[rVV10] monoclinic sulfur trioxide (SO3) (P21/c), Fe-on-S substitution (Fe(S)), 1 in 8: calculated largest Eg near the Fermi energy = 1.482 eV, calculated ε(lowest unoccupied) − ε(highest occupied) = 0.698 eV
[hybrid DFT (HSE06)] monoclinic Sc6AlN7 (C2/m), neutral N monovacancy (V(N)) (site 3 of 4), 42-atom cell: calculated largest Eg near the Fermi energy = 0.883 eV, calculated ε(lowest unoccupied) − ε(highest occupied) = 0.000 eV
[r²SCAN+rVV10] orthorhombic silicon diphosphide (Pnma), Ge-on-P substitution (Ge(P)) (site 1 of 4), 1 in 32: calculated largest Eg near the Fermi energy = 0.571 eV, calculated ε(lowest unoccupied) − ε(highest occupied) = 0.547 eV [measured: undoped SiP2 (Pnma): optical gap = 2.06 eV (5.5 K, A-exciton photoluminescence)]
[PBE0-1/3] natrochalcite-type NaH3Co2Mo2O10: calculated largest Eg near the Fermi energy = 5.919 eV, calculated ε(lowest unoccupied) − ε(highest occupied) = 5.919 eV, max. atomic spin moment ms = 2.739 Bohr magnetons